Computed values

AM05 run on Sr₂ZrRuO₆ (space group No. 87) finished: net magnetic moment μ = 0.20 μB/atom
GGA-PBEsol run on CuLaC₂O₆ (space group No. 148) finished: D_calc = 4.571 g/cm³, average distance from each atom to its closest neighbor = 1.502 Å, lattice parameter along the a axis = 4.962 Å, unit-cell edge length c = 16.48 Å, mean bond length between the La site and its 6 nearest neighbours = 2.442 Å
PBE0@PBE run on GeSiO₄ (space group No. 88), in the unit cell of SnSiO₄ finished: theoretical band gap = 3.39 eV
SCAN run on Sn₂Ge₅Si (space group No. 160), -2% equibiaxial strain in (0001) finished: density of states within about 0.2 eV of the Fermi energy = 0.174 states/eV per atom
GGA-PBEsol run on SnTi₃O₈ (space group No. 65) finished: mean atomic volume = 10.8 Å3/atom
GGA-PBEsol run on HfAl (space group No. 123), in the unit cell of TiAl finished: lowest zone-center optical phonon frequency (negative if imaginary) = 273.6 cm^-1
LAK run on In3Ga2ScN6 (space group P3m1) finished: theoretical band gap = 1.05 eV
GGA-PBEsol run on TaNiSi₂ (space group No. 139) finished: density of states within about 0.2 eV of the Fermi energy = 0.743 states/eV per atom, average Fermi velocity = 3.022 10⁵ m/s
r²SCAN run on Mn₂NiGaN (space group No. 123) (remark: doubtful: it includes the strain energy of another functional's geometry) finished: heat of formation = -0.27 eV/atom
GGA-PBEsol run on GeSi₃O₈ (space group No. 12), +1% equibiaxial strain in (100) (remark: without LO-TO splitting) finished: highest Γ-point phonon frequency = 886 cm^-1
GGA-PBEsol run on HScO₂ (space group No. 31) finished: mean atomic volume = 9.3 Å3/atom
LDA run on PtAl (space group No. 123) finished: theoretical band gap = 0.00 eV; vs experimental value: PtAl (P213): band gap 0 eV (a metal, no gap)
LDA run on K2NiF4-type Sr₂HfO₄, at 4 GPa finished: mean atomic volume = 14.2 Å3/atom
GGA-PBEsol run on Na2CoGaO4 (space group C2/m) (remark: doubtful) finished: electron effective mass = 1.70 m0
r²SCAN run on Nb₄SSe₇ (space group No. 156) (remark: doubtful: it includes the strain energy of another functional's geometry) finished: heat of formation = -1.00 eV/atom
PET-OMat-S (machine-learned potential) run on TiMo₃Co₈ (space group No. 115), +1% equibiaxial strain in (001) finished: mean atomic volume = 12.2 Å3/atom